NaCuC2 [P4/mmm] by r2SCAN+D3(BJ) -> me* 0.33 m_e
Bi4SrBaO8 [#8] by DFT (LDA) -> me* 0.45 m_e
LiSr2CuO4 [P4/mmm] by DFT (r2SCAN) -> me* 1.31 m_e
LiZnCl3 [Cmc21] by r2SCAN+D3(BJ) -> me* 0.48 m_e
GeSi13 [Cm] by DFT-PBEsol (remark: doubtful) -> me* 0.26 m_e
C20H18 [#5], under biaxial strain of +3.6% in the (001) plane by r2SCAN+rVV10 (remark: doubtful) -> me* 3.94 m_e
ZnPb3Se3Te [#25] by DFT-PBEsol (remark: doubtful: the gap is so narrow that the bands may be inverted) -> me* 0.43 m_e
Be5Cd3S4Se4 [#156] by r2SCAN+D4 -> me* 0.30 m_e
C3HClTe3 [P21/c] by PBEsol+D3 -> me* 1.22 m_e
2H-silicon, +1.5% [0001]/[1-100] shear strain by GFN1-xTB (tight binding) (remark: doubtful) -> me* 0.34 m_e; vs lab value: unstrained Si (Fd-3m): electron mass 0.26 mₑ (a conductivity mass)
Cs2Ba2AsSb [P4mm] by SCAN+rVV10 -> me* 0.30 m_e
Ga7AlN8 [Cm], at 6 GPa by DFT-PBEsol -> me* 0.20 m_e